We ran BEEF-vdW on fluorite-type Sn2Pt and found that its DOS within ~0.2 eV of EF is 0.378 states/eV per atom and its mean carrier speed at the Fermi energy is 8.940 10⁵ m/s. We ran HSE06 on Au2Ag6Bi intermetallic (space group Immm) and found that its average volume per atom is 19.0 Å^3/atom. We ran r2SCAN+rVV10 on W2Ta3Ni intermetallic (space group Cm) and found that its average volume per atom is 16.1 Å^3/atom. We ran PBEsol on Ta9Ir intermetallic (space group C2/m) (+1% axial strain in the [010] direction) and found that its DOS within ~0.2 eV of EF is 0.901 states/eV per atom, its E_strained − E_unstrained is 0.976 meV per atom and its uniaxial stress (+ tensile, − compressive) is 1.933 GPa. When Mn6CN2 (space group P-31m) (5 GPa) is calculated with HSE06 (remark: doubtful), the average volume per atom is 11.0 Å^3/atom. We ran rVV10 on C6H5BrN2 (space group P-1) (1 GPa) and found that its calculated VBM–CBM gap is 1.76 eV. When V2NbS2Se4 (space group P3m1) (spins antiparallel between neighbouring (11-20) planes) is calculated with rev-vdW-DF2 (remark: doubtful: the average over energy may be far from the value at the Fermi level itself, and can even change the other way), the DOS within ~0.4 eV of EF is 0.774 states/eV per atom. We ran MS-PBEl on Ru3CuGa4 intermetallic (space group R-3m) (12 GPa) and found that its DOS within ~0.2 eV of EF is 0.234 states/eV per atom. We ran PBEsol on calcium pyroniobate (space group C2/m) (+2% biaxial strain parallel to (001)) and found that its average volume per atom is 16.1 Å^3/atom. Measurements on unstrained Ca2Nb2O7 (Pna21) find a volume of 12.73 Å³/atom (293 K, diffraction). We ran r2SCAN on AlGa4NP4 (space group R3m) and found that its CBM effective mass is 0.17 m_0. We ran LDA on Nb6MoPd intermetallic (space group Cmmm) (3 GPa) and found that its DOS within ~0.2 eV of EF is 0.804 states/eV per atom. We ran mTASK on alpha-O (space group C2/m) (at 3 GPa) and found that its maximum spin magnetic moment on a single atom is 0.850 μ_B. We ran PBEsol on MgMnMo2O8 (magnesium manganese molybdenum oxide) (space group P2) (under biaxial strain of +1% in the (010) plane, other dimensions fixed) and found that its calculated VBM–CBM gap is 0.50 eV. When La3RuSn intermetallic (space group Pm-3m) is calculated with PBEsol, the bulk modulus B0 is 59 GPa. When Pb7SnS8 (lead tin sulfide) (space group Fm-3m) is calculated with PBEsol, the lowest q = 0 optical phonon frequency ν_opt (minus sign if imaginary) is -26.63 1/cm. We ran r2SCAN on Fe5Pt6Pd intermetallic (space group Cmmm) (spins antiparallel between neighbouring (100) planes) and found that its net magnetization is 0.00 μB per atom. We ran r2SCAN on NiCoGe2Si2 (space group R3m) and found that its ΔHf is -0.23 eV/atom. When Mo2V2C3 (molybdenum vanadium carbide) (space group R3m) (12 GPa) is calculated with r2SCAN, the relative change in volume ΔV/V0 is -3.700 %. When Mg2HgS2Se (space group P3m1) is calculated with MACE-MPA-0 (machine-learned potential), the lowest q = 0 optical phonon frequency ν_opt (minus sign if imaginary) is 31.05 1/cm. When Rh2CoNiAl4 intermetallic (space group R-3m) is calculated with HSE06, the calculated VBM–CBM gap is 0.00 eV. We ran HSE06+D3 on silane (space group C2/c) (8 GPa) and found that its cell parameter a is 7.073 Å, its b lattice parameter is 3.658 Å, its crystal density is 1.362 g/cc, its average nearest-neighbour interatomic distance is 1.468 Å, its d_min(H–first shell) is 1.467 Å and its longest H bond length in the first coordination shell is 1.470 Å. When Nb3B4 (niobium boride) (space group Immm) is calculated with rMS-RPBEl, the average volume per atom is 10.5 Å^3/atom. In experiments on it, the volume is 10.97 Å³/atom (diffraction). We ran PBEsol on Fe2Co2Sn intermetallic (space group R-3m) and found that its bulk modulus B0 is 182 GPa. We ran HISS on CoPt7 intermetallic (space group Fm-3m) (-2% biaxial strain parallel to (001)) and found that its calculated VBM–CBM gap is 0.00 eV. We ran r2SCAN on La2CoNiCu2Si4 (space group P4mm) (-1.5% biaxial strain in the (110) plane) (remark: doubtful) and found that its DOS within ~0.2 eV of EF is 0.494 states/eV per atom. When Ag5Sn (space group R32) is calculated with r2SCAN (remark: doubtful), the average nearest-neighbour interatomic distance is 2.943 Å. We ran HSE06 on Hf2ZrN (hafnium zirconium nitride) (space group Cmmm) (remark: without LO-TO splitting) and found that its highest-frequency Γ mode without LO–TO splitting is 633 1/cm. We ran rev-vdW-DF2 on HfTaS2Se2 (space group C2/m) and found that its DOS within ~0.2 eV of EF is 0.360 states/eV per atom. We ran r2SCAN on PtBa4SI2 (space group P2/m) and found that its ΔHf is -1.73 eV/atom. When MgZn2Cl6 (space group C2/m) (-2.25% biaxial strain in the (001) plane, other dimensions held) is calculated with HSE06 (remark: doubtful), the hole effective mass (harmonic mean over directions) is 1.022 m_0. When Ba5AuZn4 intermetallic (space group P4/mmm) is calculated with HSE06, the DOS within ~0.2 eV of EF is 0.802 states/eV per atom, the Voigt–Reuss–Hill shear modulus is 12.97 GPa, the Hill-averaged Young's modulus is 32.52 GPa, the second-order elastic constant C11 is 35.89 GPa, the second-order elastic constant C12 is 15.19 GPa and the second-order elastic constant C13 is 15.25 GPa. When Sn2WMoS8 (tin tungsten molybdenum sulfide) (space group P3m1) (-0.5% axial strain in the [1-100] direction) is calculated with HSE06+D3(BJ), the calculated lowest direct band-gap energy E_dir is 1.238 eV.